[DFT-LDA] In4TeS3 in Pm (remark: doubtful: it includes the strain energy of another functional's geometry): formation energy per atom = -0.48 eV/atom
[N12] K2AuSb in Cmcm, neutral Au-on-K antisite, 32-atom cell, from the pure elements (remark: doubtful: it includes the strain energy of another functional's geometry): defect formation energy = 0.48 eV
[HSE] MnSbSe2Br in Pnma (remark: not the ground state): lattice parameter a = 10.16 Å, b = 3.970 Å, cell parameter along the c axis = 13.11 Å, mass per unit volume = 5.205 g cm⁻³, mean NN distance = 2.629 Å, closest atom–atom distance = 2.588 Å [measured: a = 10.005, b = 3.972, c = 12.871 Å (diffraction, on the paper's own axes)]
[r²SCAN] TiAu2 in I4/mmm, Si atom occupying an Au lattice site, 1/18 substitution: lattice parameter a = 3.411 Å, cell parameter along the c axis = 8.676 Å, average bond length at the dopant site (10 nearest neighbors) = 2.785 Å, ΔV/V (per-atom volumes) = -0.283 %